[DFT (r2SCAN)] trigonal TiSn₃S₂Se₆ (space group P-3m1, #164): calculated min. direct gap = 0.490 eV
[DFT-PBE] cubic SnZrBa₂O₆ (space group Fm-3m, #225), uniaxially strained by +0.75% along [111]: calculated min. direct gap = 3.757 eV; vs experimental value: unstrained BaZr0.5Sn0.5O3 (alloy, Pm-3m): band gap = 4.2 eV (UV-vis diffuse reflectance at room temperature)
[DFT-PBE] PbGe3O8 (space group Cmmm) (remark: doubtful: the gap is so narrow that the bands may be crossed or inverted): calculated min. direct gap = 0.028 eV
[DFT-PBEsol] rhombohedral GaIn₂ScO₆ (space group R3, #146), biaxially strained by +3% in the (10-10) plane: calculated min. direct gap = 2.217 eV
[HSE06@PBE] BSb (space group F-43m): calculated min. direct gap = 3.695 eV
[revTPSS] As, two-dimensional (2D) nanosheet, εyy = +3%, other strain components zero, y in-plane and ⊥ shortest lattice vector: calculated min. direct gap = 0.952 eV
[HSE06@PBE] CaCd2As2 (space group P-3m1): calculated min. direct gap = 0.782 eV
[DFT (r2SCAN)] tetragonal TiCs₃F₇ (space group P4/mbm, #127), biaxially strained by +2.4% in the (001) plane: calculated min. direct gap = 3.464 eV
[DFT-PBE] cubic AuRb (space group Pm-3m, #221): calculated min. direct gap = 1.845 eV
[r2SCAN+rVV10] tetragonal ordered Cd₀.₅Zn₀.₅Se (space group P-4m2, #115), biaxially strained by +2% in the (001) plane: calculated min. direct gap = 1.252 eV; vs experimental value: unstrained Cd0.5Zn0.5Se (alloy, F-43m): band gap = 2.1 eV (experimental value quoted from Adachi's 2009 compilation)
[DFT (r2SCAN)] cubic ZrSiO₄ (space group F-43m, #216), biaxially strained by -1.5% in the (110) plane: calculated min. direct gap = 5.415 eV
[HSE06@PBE] monoclinic ordered Ge₀.₇₅Si₀.₂₅ (space group Cm, #8), biaxially strained by -1.5% in the (001) plane: calculated min. direct gap = 0.870 eV
[HSE06@PBE] GaBNAs (space group P-6m2), at 1 GPa: calculated min. direct gap = 1.058 eV
[GW (G₀W₀@LDA)] tetragonal PbTiO3 (space group P4mm), +3% uniaxial strain along [110]: calculated min. direct gap = 3.322 eV
[HSE06@PBE] monoclinic TaYO₄ (space group P2₁, #4), biaxially strained by +1% in the (010) plane: calculated min. direct gap = 5.285 eV; vs experimental value: unstrained TaYO4 (C2/c): band gap = 5.0 eV (transmittance)
[GW (G₀W₀@PBE)] orthorhombic ordered Ga₀.₇₅Al₀.₂₅P (space group Amm2, #38), (001) plane strained biaxially by +1.5%, remaining dimensions unchanged: calculated min. direct gap = 2.114 eV
[SCAN] rhombohedral CdSnSTe (space group R3m, #160), keeping the PbCdSTe lattice (remark: doubtful: the gap is so narrow that the bands may be crossed or inverted): calculated min. direct gap = 0.478 eV
[HSE06@PBE] m-HfO₂, uniaxially strained by -2% along [001]: calculated min. direct gap = 6.088 eV; vs experimental value: unstrained HfO2 (monoclinic, P21/c): smallest direct gap = 5.61 eV (powder, 300 K, diffuse reflectance)
[PBE+D3] Cd5SSe2Te2 (space group R3m), -1% uniaxial strain along [0001]: calculated min. direct gap = 0.180 eV
[DFT (r2SCAN)] tetragonal ordered CdS₀.₅Se₀.₅ (space group P4/mmm, #123) (remark: doubtful: the gap is so narrow that the bands may be crossed or inverted): calculated min. direct gap = 1.172 eV
[hybrid DFT (HSE06)] alpha-quartz SiO₂ (space group P3₂21, #154): calculated min. direct gap = 7.812 eV; vs experimental value: SiO2 (P42/mnm): optical gap = 8.75 eV (single crystal, 290 K, optical absorption threshold)
[DFT-PBEsol] monoclinic GeSi₂O₆ (space group C2, #5), uniaxially strained by +0.8% along [001]: calculated min. direct gap = 4.658 eV
[HSE06@PBE] ordered PbS₀.₅Se₀.₅, two-dimensional (2D) nanosheet, isotropic in-plane strain of +0.5%: calculated min. direct gap = 1.787 eV
[HSE06@PBE] hexagonal AlB₇N₈ (space group P-6m2, #187): calculated min. direct gap = 4.207 eV
[rev-vdW-DF2] tetragonal WSe₃ (space group P4/ncc, #130), biaxially strained by -1% in the (001) plane: calculated min. direct gap = 0.346 eV
[HSE06@PBE] orthorhombic La₃GeN₃O₂ (space group Fmm2, #42): calculated min. direct gap = 3.627 eV
[hybrid DFT (HSE06)] tetragonal ZrO₂, pressurized to 6 GPa: calculated min. direct gap = 5.851 eV; vs experimental value: ZrO2 (tetragonal, P42/nmc): smallest direct gap = 5.87 eV (film, nanostructure, 5 nm layers in Al2O3 nanolaminate, Al2O3 absorption subtracted, optical transmission and reflection)
[B3LYP] LaCuS2 (space group P21/c), at 8 GPa: calculated min. direct gap = 2.525 eV
[HSE06@PBE] In3AlN4 (space group Cm), +0.75% biaxial strain in the (001) plane: calculated min. direct gap = 1.325 eV
[hybrid DFT (HSE06)] cubic ordered PbSe₀.₇₅S₀.₂₅ (space group Pm-3m, #221): calculated min. direct gap = 0.809 eV
[HSE06@PBE] PbFCl-type BaFCl, uniaxially strained by +0.5% along [110]: calculated min. direct gap = 6.877 eV
[DFT-PBE] monoclinic ordered W₀.₅Mo₀.₅O₃ (space group P2₁/m, #11), pressurized to 8 GPa: calculated min. direct gap = 0.182 eV